{"compound": "Cd3Zn2Se3Te2", "space_group": "P1", "system": "Mg incorporated on the Zn sublattice (Mg_Zn) (next to 3 Se and 1 Te), 1 in 6", "method": "HSE", "calculated largest spacing between adjacent energy levels near the Fermi level [eV]": 1.414, "calculated electronic gap between occupied and empty levels [eV]": 1.414}
{"compound": "Ag12InAl3", "space_group": "P4/mmm", "system": "neutral Al self-interstitial (Al_i), 32-atom cell, from the pure elements", "method": "r²SCAN", "defect formation energy [eV]": 2.45}
{"compound": "MgPt2Ga", "space_group": "P63/mmc", "system": "neutral interstitial C (C_i), 32-atom cell", "method": "r2SCAN+SOC", "N(E) within ~0.4 eV of EF [states/eV per atom]": 0.325}
{"compound": "Mo3S5Te", "system": "neutral vacancy on the S sublattice (V_S) (site 4 of 5) in a sheet, 27-atom cell", "method": "GGA-PBEsol", "thickness excluding van der Waals radii [angstrom]": 3.591, "mean radial displacement of the defect's first coordination shell (positive outward) [angstrom]": -0.019, "maximum host-atom displacement [angstrom]": 0.073}
{"compound": "PtAuCuIn(100) slab", "space_group": "I-4m2", "system": "9.9 Å film", "method": "TASK", "calculated energy gap [eV]": 0.00}
{"compound": "CaLaPt4", "space_group": "F-43m", "system": "neutral vacancy on the Ca sublattice (V_Ca), 24-atom cell", "method": "HSE", "N(E) within ~0.4 eV of EF [states/eV per atom]": 0.507}
{"compound": "zircon-type LuVO4", "space_group": "I41/amd", "system": "Na incorporated on the Lu sublattice (Na_Lu), 1 in 6", "method": "DD-RSH-CAM", "calculated largest spacing between adjacent energy levels near the Fermi level [eV]": 2.924, "calculated electronic gap between occupied and empty levels [eV]": 2.444, "total magnetic moment per cell [Bohr magnetons]": 2, "largest atomic spin magnetic moment [Bohr magnetons]": 0.573, "experiment": "undoped LuVO4 (I41/amd): band gap = 3.8 eV (single crystal)"}
{"compound": "RhTeBr", "space_group": "P21/m", "system": "2D sheet, 1 layer", "method": "r2SCAN+rVV10", "remark": "doubtful: it includes the strain energy of another functional's geometry", "formation energy from the elements [eV per atom]": -0.53}
{"compound": "Pd3CuZn(110) slab", "space_group": "Cmcm", "system": "7.9 Å film", "method": "r²SCAN", "work function φ [eV]": 4.65}
{"compound": "TaMoS3Te", "space_group": "Pm", "system": "Cl incorporated on the S sublattice (Cl_S) (site 1 of 6), 1 in 12", "method": "vdW-DF3-opt2", "substitution energy [eV]": 0.61}
{"compound": "SrAl6HfO12", "space_group": "C2", "method": "HSE", "a [angstrom]": 10.36, "length of lattice vector b [angstrom]": 8.888, "unit cell dimension c [angstrom]": 5.888}
{"compound": "CaY3Ag4", "space_group": "P4/mmm", "system": "neutral Ag-on-Y antisite (site 2 of 3), 32-atom cell", "method": "GGA-PBEsol", "N(E) within ~0.4 eV of EF [states/eV per atom]": 0.703}
{"compound": "Ba2ThCu2S5(010) slab", "space_group": "C2/m", "system": "8.1 Å film", "method": "N12", "ionisation energy [eV]": 3.84}
{"compound": "MgZr5In6", "space_group": "P-1", "system": "neutral In self-interstitial (In_i), 24-atom cell, from the pure elements", "method": "PET-OMAD-S (machine-learned potential)", "defect formation energy [eV]": 2.12}
{"compound": "cubic Laves phase TiCr2", "system": "Na incorporated on the Cr sublattice (Na_Cr), 1 in 16", "method": "r2SCAN+rVV10", "substitution energy [eV]": 5.41}
{"compound": "CmO2(111) slab", "space_group": "Fm-3m", "system": "9.3 Å film", "method": "GGA-PBEsol", "nearest-neighbor distance averaged over all atoms [angstrom]": 2.299, "z_max − z_min of the slab's atomic positions [angstrom]": 7.659, "minimum distance between any two atoms [angstrom]": 2.279}
{"compound": "GaAlSb2", "space_group": "Pmn21", "method": "r²SCAN", "formation energy from the elements [eV per atom]": -0.24}
{"compound": "Zr3CoSi2", "space_group": "Pnma", "method": "SevenNet-l3i5 (machine-learned potential)", "K0 [GPa]": 140}
{"compound": "Hf2Se3Te", "space_group": "P2/m", "system": "neutral vacancy on the Se sublattice (V_Se) (site 3 of 3), 24-atom cell", "method": "rVV10", "remark": "doubtful: the moment doesn't fit the electron count, so bands are partly filled on this k-mesh", "calculated electronic gap between occupied and empty levels [eV]": 0.000}
{"compound": "CsReCl6", "space_group": "R-3", "method": "PET-OMat-S (machine-learned potential)", "G_VRH [GPa]": 2.58, "Hill-averaged Young's modulus [GPa]": 6.81, "C11 [GPa]": 8.54, "C12 [GPa]": 3.92, "C13 [GPa]": 3.72, "C33 [GPa]": 19.70}
{"compound": "Zr3VS8", "space_group": "R-3m", "system": "sheet, 1 layer", "method": "r2SCAN+D3(BJ)", "formation energy from the elements [eV per atom]": -1.54}
{"compound": "GaAlBSb3", "space_group": "Imm2", "method": "HISS", "volume per atom [Å³ per atom]": 24.7}
{"compound": "YSeF", "space_group": "P4/nmm", "method": "r²SCAN", "volume per atom [Å³ per atom]": 17.7, "experiment": "YSeF (Pnma): volume = 21.28 Å³/atom (diffraction)"}
{"compound": "CuSe2(10-10) slab", "space_group": "P63/mmc", "system": "9.8 Å film", "method": "GGA-PBEsol", "specific surface energy [J m⁻²]": 0.25}
{"compound": "ScPdGa4", "space_group": "P21/m", "system": "neutral Pd antisite on the Ga site (Pd_Ga) (6-fold site), 24-atom cell, from the pure elements", "method": "N12", "remark": "doubtful: it includes the strain energy of another functional's geometry", "defect formation energy [eV]": -0.78}
{"compound": "Cr3PdN", "space_group": "R-3m", "system": "Sn incorporated on the Pd sublattice (Sn_Pd), 1 in 7", "method": "HSE", "remark": "not the ground state; doubtful", "substitution energy [eV]": 0.12}
{"compound": "BaCuGa2", "space_group": "Cmcm", "system": "(001) surface, 3.5 Å film", "method": "r2SCAN+D3(BJ)-ATM", "work function φ [eV]": 3.71}
{"compound": "LaLuCu2O2Se2", "space_group": "P4mm", "system": "neutral Cu antisite on the Lu site (Cu_Lu), 32-atom cell", "method": "HSE", "remark": "doubtful: the moment doesn't fit the electron count, so bands are partly filled on this k-mesh", "calculated largest spacing between adjacent energy levels near the Fermi level [eV]": 1.592, "calculated electronic gap between occupied and empty levels [eV]": 0.000, "total magnetic moment per cell [Bohr magnetons]": 1, "largest atomic spin magnetic moment [Bohr magnetons]": 0.724}
{"compound": "YPdTl", "space_group": "P31m", "system": "neutral vacancy on the Pd sublattice (V_Pd) (next to 3 Tl and 6 Y), 27-atom cell, from the pure elements", "method": "HSE", "remark": "doubtful: it includes the strain energy of another functional's geometry", "defect formation energy [eV]": 2.18}
{"compound": "Ba2RhPdGa(101) slab", "space_group": "P4/nmm", "system": "8.5 Å film", "method": "GGA-PBEsol", "specific surface energy [J m⁻²]": 0.74}
{"compound": "MgZnS2(010) slab", "space_group": "Pnma", "system": "3.7 Å film", "method": "HSE", "remark": "doubtful: the cells may differ in a second way, such as a distortion that only some of them made, so their differences needn't come from the stated change", "calculated energy gap [eV]": 4.35}
{"compound": "In3Ga3S2Se4", "space_group": "P3m1", "system": "neutral vacancy on the Ga sublattice (V_Ga) (site 2 of 3), 36-atom cell", "method": "rVV10", "mean radial displacement of the defect's first coordination shell (positive outward) [angstrom]": -0.484, "maximum host-atom displacement [angstrom]": 1.264}